DFT results

| Compound | Symmetry | System | Theory | Volume [Å3/atom] | observed |
|---|---|---|---|---|---|
| SrSn$_4$Se$_5$ | Immm | -1% strain applied along the [010] axis | DFT (r2SCAN) | 28 | - |
| VCo$_3$Ga$_4$ | P4/mmm | - | DFT-PBEsol | 12 | - |
| BaO$_3$ | Aea2 | - | DFT-PBEsol | 16 | - |
| MgGeP2 | I-42d | - | r²SCAN-L | 22 | - |
| LaCuGa$_6$ | P4/mmm | - | PET-OMAD-S (machine-learned potential) | 18 | - |
| L21 NbRu$_2$Al | - | +1% strain applied along the [111] axis | MS1 | 15 | unstrained NbRu2Al (Fm-3m): volume = 14.43 Å³/atom (diffraction) |
| ScMoN3 | Ama2 | - | optB88-vdW | 13 | - |
| Pt$_6$AgSb | Fm-3m | - | r²SCAN+D3(BJ) | 16 | - |
| InGaAs$_2$ | P3m1 | - | DFT (LDA) | 25 | - |
| Mg$_4$CdTe$_5$ | I-4m2 | - | DFT-PBEsol | 34 | - |
| RbScTe$_2$ | P6$_3$/mmc | (0001)-plane biaxial strain: +0.8% | DFT-PBEsol | 33 | - |
| Nb$_2$MoAu$_2$ | I4/mmm | - | r²SCAN-L | 17 | - |